| crystal | space group | system | method | remark | result | measured |
|---|---|---|---|---|---|---|
| cubic ordered Ge0.5Si2.5N4 | F-43m, cubic | - | GGA-PBEsol | - | static ε_r 12.5 | - |
| monoclinic Co2PdPt2 | C2/m, monoclinic | - | EAM (force field) | - | lowest zone-centre optic mode frequency (negative when imaginary) 84.15 cm-1 | - |
| tetragonal TiZnCd2 | P4/mmm, tetragonal | - | HSE03 | doubtful: a missing or small moment may come from starting with too little spin, or none | K_0 87 GPa | - |
| C28H14Cl2N4 | P-1 | - | rVV10 | - | average volume per atom 10.6 Å3/atom | volume 11.19 Å³/atom (274 K, diffraction) |
| monoclinic Sn3O4 (tritin tetraoxide) | P21/c, monoclinic | - | HSE12s | - | calculated smallest direct gap 2.975 eV | - |
| Au3AlSbBi | P21/m | - | HSE | doubtful: it includes the strain energy of another functional's geometry | formation enthalpy -0.10 eV per atom | - |
| monoclinic Mo3TaSe4Te4 | Pm, monoclinic | - | HSE | - | calculated bandgap energy 0.00 eV | - |
| triclinic ordered Cd0.5Hg0.5GeP1.5As0.5 | P1, triclinic | - | r²SCAN | - | calculated density 5.622 g/cm³; average nearest-neighbor distance 2.405 Å; a 5.782 Å; unit cell dimension b 5.820 Å; lattice parameter c 6.835 Å; average distance from the Cd site to its 4 nearest neighbors 2.580 Å | - |
| trigonal TiV3In2Ge2 | P3m1, trigonal | - | r²SCAN | - | formation enthalpy 0.07 eV per atom | - |
| DyIrAl2 | Cmcm | - | MACE-MPA-0 (machine-learned potential) | not the ground state | formation enthalpy -0.85 eV per atom | - |
| trigonal CsHgTlCl6 | P312, trigonal | - | r²SCAN | - | shear modulus (VRH average) 4.00 GPa; VRH-averaged elastic modulus E 11.04 GPa; elastic stiffness c11 26.71 GPa; elastic stiffness c12 17.16 GPa; elastic stiffness c13 11.36 GPa | - |
| Rh3Ni3Ru2Al8 | P4/mmm | -0.5% biaxial strain in the (001) plane | GGA-PBEsol | - | calculated bandgap energy 0.00 eV | - |
| cubic CuCr5Se8 | F-43m, cubic | biaxially strained by +2.4% in the (001) plane | GGA-PBEsol | - | N(E) within ~0.4 eV of E_F 0.290 states/eV per atom; spin polarization around the Fermi energy 91.64 %; largest on-site spin moment 3.300 Bohr magnetons; strain energy 4.616 meV per atom; mean biaxial stress (tension positive) 1.579 GPa | - |
| MgLi2SiS4 | I-42m | - | DFT-LDA | doubtful: it includes the strain energy of another functional's geometry | formation enthalpy -1.26 eV per atom | - |
| WReSeS3 | - | 2D sheet | r2SCAN+rVV10 | doubtful | workfunction 4.30 eV | - |
| triclinic MnAu2Ag6 | P-1, triclinic | - | PBEsol+SOC | - | magnetic moment per atom 0.47 μ_B/atom | - |